According to DFT-HSE06, C10H12AgAsF6N4 [C2/c] has a calculated lowest direct bandgap of 4.06 eV and a calculated SOC-corrected band gap of 4.01 eV.

According to DFT-r2SCAN, LaNiPt₂ [R3̄m] has a calculated SOC-corrected band gap of 0.00 eV.

According to DFT-r2SCAN, V [P63/mmc] has an average volume per atom of 13.6 Å³/atom. Experimentally, V (Im-3m) has a volume of 13.88 Å³/atom (diffraction).

At the r²SCAN+U shifted to the HSE06 gap level, F₇FeSr₂ [P2₁/c] shows a refractive index in the long-wavelength limit of 1.54, an electronic dielectric constant of 2.39, a RI at 589 nm of 1.56, a long-wavelength refractive-index anisotropy of 0.009, a birefringence at 589 nm of 0.010 and an Abbe number V_d of 57.

At the r²SCAN+rVV10 level, AgCl₆Fr₂Ga [Fm3̄m] shows a zz component of the Fr electric-field-gradient tensor in its principal axis system of 0.00 ×10²¹ V/m², a zz component of the Ag electric-field-gradient tensor in its principal axis system of 0.00 ×10²¹ V/m², a zz component of the Ga electric-field-gradient tensor in its principal axis system of 0.00 ×10²¹ V/m², a zz component of the Cl electric-field-gradient tensor in its principal axis system of 16.5 ×10²¹ V/m², a Cl quadrupolar asymmetry parameter η_Q of 0.00 and an absolute value of the nuclear quadrupole coupling constant of chlorine of 32.6 MHz.

According to DFT-r2SCAN, CuTaO3 [Pnma] has a ΔE_f of -2.22 eV/atom.

According to DFT-r2SCAN, Ag₆GaSn [P4/mmm] has a wavelength of the dip in reflectivity of 470 nm and a reflectivity at the dip of 53 %.

At the DFT-r2SCAN level, NiRh₂Sb [I4/mmm] shows an average volume per atom of 14.4 Å³/atom.

According to r²SCAN+rVV10, BaCu2SiSe4 [I222] has a Si–Se nearest-neighbor distance of 2.29 angstrom, a Cu–Se nearest-neighbor distance of 2.31 angstrom and a Ba–Se nearest-neighbor distance of 3.35 angstrom.

At the r²SCAN+U level, AgCuF₆In [C2/c] shows a ΔE_f of -2.10 eV/atom.

At the DFT-r2SCAN level, Cu₃Ni₂Pd₆ [P1̄] shows a Ni–Pd nearest-neighbor distance of 2.55 angstrom and a Pd–Cu nearest-neighbor distance of 2.56 angstrom.

At the DFT-r2SCAN level, VMoIrPt [Pmmm] shows an imaginary part of the dielectric constant due to interband transitions at 0.5 eV of 43, an imaginary part of the dielectric constant due to interband transitions at 0.75 eV of 36, an imaginary part of the dielectric constant due to interband transitions at 1 eV of 35, an imaginary part of the dielectric constant due to interband transitions at 1.25 eV of 38, an imaginary part of the dielectric constant due to interband transitions at 1.5 eV of 39 and an imaginary part of the dielectric constant due to interband transitions at 2 eV of 42.

At the DFT-r2SCAN level, CoRh2IrAl4 [R-3m] shows a magnitude of the spin contribution to the cobalt magnetic moment in the presence of SOC of 1.12 μB.

According to DFT-r2SCAN, basic mercuric sulfate [P3₁] has a distance to the convex hull of 0.0 meV atom⁻¹, a cohesive energy of 3.03 eV/atom, a density of 8.22 g/cm3 and a formation enthalpy with spin-orbit coupling of -0.882 eV/atom. When Hg3O2(SO4) (schuetteite, P3121) is measured, the formation enthalpy is -0.9664 eV/atom (298.15 K). When Hg3O2(SO4) (schuetteite, P3121) is measured, the density is 8.18 g/cm³ (synthetic, specific gravity).

According to DFT-r2SCAN, Ga₂Si₅Y₄ [P2/m] has an imaginary part of the dielectric constant due to interband transitions at 0.5 eV of 34, an imaginary part of the dielectric constant due to interband transitions at 0.75 eV of 26, an imaginary part of the dielectric constant due to interband transitions at 1 eV of 23, an imaginary part of the dielectric constant due to interband transitions at 1.25 eV of 25, an imaginary part of the dielectric constant due to interband transitions at 1.5 eV of 25 and an imaginary part of the dielectric constant due to interband transitions at 2 eV of 26.

At the DFT-r2SCAN level, F₅FrK₂Pd [P4/mbm] shows a mean Bader basin volume V_Bader of Fr of 36.5 Å3, a mean Bader basin volume V_Bader of K of 18.7 Å3, a mean Bader basin volume V_Bader of Pd of 19.1 Å3 and a mean Bader basin volume V_Bader of F of 15.4 Å3.